Simulation summary

Formula & Space group & System & Functional & Remark & Result & measured \\
\hline
ordered Hg0.4Zn0.6Se0.8Te0.2 & R3m, no. 160 & biaxially strained by +1% in the (0001) plane & r2SCAN+D4+SOC & doubtful: the gap is so narrow that the bands may be crossed or inverted & calculated energy band gap 0.04 eV & - \\
Au5Sn & R32 & at 5 GPa & PET-OMAD-S (machine-learned potential) & - & volume per atom 17.2 Å^3/atom & Au5Sn (R32) at ambient pressure: volume 17.88 Å³/atom (diffraction) \\
fergusonite YNbO4 & C2/c & - & DFT-HSE06 & - & average nearest-neighbor distance around Y (CN = 8) 2.358 Å & - \\
As4Ge3 & P-43m, no. 215 & lattice parameters set to Sn3As4 values & TASK & - & calculated smallest valence-to-conduction band gap at the same k-point 0.431 eV & - \\